Calculations on Mg2HfSiO6 [R3, rhombohedral] with MACE-MPA-0 (machine-learned potential) (remark: without LO-TO splitting) yield a highest zone-center phonon of 696 cm⁻¹.
With SevenNet-l3i5 (machine-learned potential), we obtain for As2GaAlN4 [P3m1] (remark: doubtful: it relaxed to a cell whose proportions differ from the given one's by over 8%; without LO-TO splitting) a highest zone-center phonon of 759 cm⁻¹.
Calculations on W2Mo2S5Se3 [P3m1] (+2.4% biaxial strain in the (0001) plane) with GFN1-xTB (tight binding) (remark: doubtful: it relaxed to a cell whose proportions differ from the given one's by over 8%; without LO-TO splitting) yield a highest zone-center phonon of 422 cm⁻¹.
Calculations on 2H-Si0.5Ge0.5 with PBEsol (remark: without LO-TO splitting) yield a highest zone-center phonon of 407 cm⁻¹. In experiments on Si0.5Ge0.5 (diamond-type random alloy, Fd-3m), the highest zone-centre phonon is 490 cm⁻¹ (film, 300 K, Raman scattering).
Calculations on GaAlNAs [P3m1, trigonal] with r2SCAN (remark: without LO-TO splitting) yield a highest zone-center phonon of 676 cm⁻¹.
With PET-MAD-S 1.6 (machine-learned potential), we obtain for rock-salt SnTe (-1% biaxial strain in the (110) plane) (remark: without LO-TO splitting) a highest zone-center phonon of 30 cm⁻¹. Measurements on unstrained SnTe (rock salt, Fm-3m) find a zone-centre TO phonon of 3.2 meV, or 25.8 cm⁻¹ (4 K).
Calculations on Ba3TaHf2O9 [P4/mmm, tetragonal] with MACE-MPA-0 (machine-learned potential) (remark: without LO-TO splitting) yield a highest zone-center phonon of 660 cm⁻¹.
Calculations on W2Ru2GeSi7 [Pm, monoclinic] with MACE-MPA-0 (machine-learned potential) (remark: without LO-TO splitting) yield a highest zone-center phonon of 356 cm⁻¹.